Simulation summary

Within TM, Cs₃H₂F (I4/mmm) is found to have an electron effective mass of 0.57 m_e.
A neutral Al vacancy defect in ordered CuGa₀.₅Al₀.₅Te₂ (I4̄2m) (32-atom supercell, referenced to the pure elements) was studied in MACE-MPA-0 (machine-learned potential), where its formation energy equals 1.84 eV.
A (001) surface slab of LaZn₂In intermetallic (thickness ≈ 8 Å, indices referred to the ordered cell, Sn substituted for the outermost In) was studied in DFT (LDA), where its density of states within about 0.2 eV of the Fermi level equals 0.350 states/eV per atom.
Within DFT (r2SCAN), a sheet of AcFBrI (remark: doubtful) is found to have an ionization potential of 7.00 eV.
Ir-site Au in Mo₆IrPt intermetallic (Pm3̄) (1 out of 4) was studied in DFT-PBEsol, where its density of states within about 0.4 eV of the Fermi level equals 1.005 states/eV per atom.
Within r²SCAN+D3(BJ), a sheet of UB2O6 (C2/c) (1 layer) is found to have a hole mass (harmonic mean over directions) of 4.233 m_e.
Within rev-vdW-DF2, a neutral Pt-on-Rh antisite in rhodium platinum boride (RhPt₂B) (Pmmn) (32-site supercell) is found to have a density of states within about 0.4 eV of the Fermi level of 0.675 states/eV per atom.
The (100) surface of Y2RuF2 (I4/mmm) (3.5 Å film) was studied in DFT (r2SCAN) (remark: doubtful: it includes the strain energy of another functional's geometry), where its surface energy equals 1.15 J/m2.
Ga-site Si (site 4 of 5) in ordered In₀.₃₇₅Ga₀.₆₂₅Se₀.₇₅S₀.₂₅ (Pm) (1 out of 10) was studied in HSE06+D3(BJ) (remark: doubtful), where its net spin moment of the cell equals 0.500 μB and its largest spin moment on one atom equals 0.049 μB.
A neutral Cd vacancy defect (next to 1 Se and 3 Te) in ordered CdSe₀.₅Te₀.₅ (P3m1) (36-site supercell) was studied in DFT (r2SCAN), where its calculated widest gap near the Fermi level equals 0.795 eV and its calculated gap between filled and empty levels equals 0.000 eV.
zirconium palladium sulfide (Zr₂PdS₆) (P1̄) was studied in MS1, where its calculated band gap equals 0.87 eV.
Within DFT (r2SCAN), the (112̄0) surface plane of yttrium gallium selenide (Y₂Ga₂Se) (R3̄m) (8.2 Å thick film) is found to have a work function of 3.71 eV.
Within DFT (r2SCAN), a neutral In vacancy defect (next to 2 Co and 8 In) in CoIn₈ intermetallic (P31m) (supercell of 27 atoms, under indium-rich conditions) is found to have a formation energy of 0.83 eV.
Within hybrid DFT (HSE06), the (001) surface of K2TlBr3 (Immm) (13.9 Å film) is found to have a mean distance to the nearest neighbour of 3.258 Å, a distance between the film's outermost nuclei of 11.88 Å and a shortest distance between two atoms of 3.199 Å.
The (100) surface plane of GdCuGa₃ intermetallic (I4mm) (8.2 Å thick film) was studied in mBEEF, where its work function equals 4.25 eV.
Within PET-OMat-S (machine-learned potential), MnFe4Co6Ge (Imm2) is found to have a transverse speed of sound in a polycrystal of 3.128 km/s and an elastic Debye temperature of 458.3 K.
The (010) surface plane of LaYNiCu intermetallic (Amm2) (7.5 Å thick film) was studied in DFT-PBEsol, where its work function equals 3.11 eV.
Within DFT-PBEsol, the (110) surface plane of RhAu₂Zn₃ intermetallic (P4/mmm) (4.3 Å thick film) is found to have a surface energy of 1.34 J/m2.
A neutral Cu vacancy defect in copper niobium oxide (Cu₆NbO₈) (Fm3̄m) (30-atom supercell, referenced to the pure elements) was studied in r²SCAN+D3(BJ) (remark: doubtful: it includes the strain energy of another functional's geometry), where its formation energy equals -0.09 eV.
Ni substituting for Ta in M-type LuTaO4 (C2/c) (1 in 4) was studied in AM05, where its net spin moment of the cell equals 1 μB and its largest spin moment on one atom equals 0.293 μB.
CoCrP2 (P21/m) was studied in DFT-PBEsol, where its bulk modulus equals 219 GPa.
Within HISS, a neutral Cl-on-N antisite in Sr₂N₂Cl (C2/c) (30-site supercell) is found to have a density of states within about 0.4 eV of the Fermi level of 0.111 states/eV per atom.
Within hybrid DFT (HSE06), the (010) surface plane of La₄GeP₂ (Cmcm) (13.7 Å thick film) is found to have a work function of 2.77 eV.
Within DFT-PBEsol, the (010) surface plane of RuCo₅Al₆ intermetallic (Cmmm) (6.0 Å thick film) is found to have a calculated band gap of 0.00 eV.
hafnium titanium selenide (HfTi₂Se₆) (P3̄1m) was studied in DFT (LDA), where its density of states within about 0.2 eV of the Fermi level equals 0.288 states/eV per atom.
The (001) surface plane of ordered Cs₀.₂Rb₀.₈Br (Immm) (12.2 Å thick film) was studied in HSE12s, where its electron affinity equals 1.39 eV.
Within DFT (r2SCAN), a (010) surface slab of La₅FeAg₂ intermetallic (thickness ≈ 12 Å, indices referred to the ordered cell, Y substituted for the outermost La) is found to have a work function of 3.02 eV.
The (100) surface plane of barium manganese ruthenium phosphide (BaMnRuP₂) (I4̄m2) (5.8 Å thick film) was studied in DFT-PBEsol, where its calculated band gap equals 0.00 eV.
Within optB88-vdW, the (100) surface plane of iron zirconium silicide (Fe₂ZrSi₂) (I4/mmm) (3.8 Å thick film) is found to have a magnetic moment of 0.50 μB/atom.
Within N12-SX, ZrSi2O6 (C2/c) is found to have a calculated smallest direct gap of 7.211 eV.
An atomically thin sheet of ordered W₀.₅Mo₀.₅S₁.₅Te₀.₅ (Pm) (1L) was studied in rev-vdW-DF2 (remark: doubtful), where its ionization potential equals 5.16 eV.
In experiments on Ba5Cr5O14 (P-3m1), the ordered moment is 2.1 μB (5-layer polytype, for Cr, 5 K, neutron powder diffraction). Within DFT (r2SCAN), barium chromium oxide (Ba₅Cr₅O₁₄) (P3̄m1) (remark: not the ground state) is found to have a largest spin moment on one atom of 2.387 μB.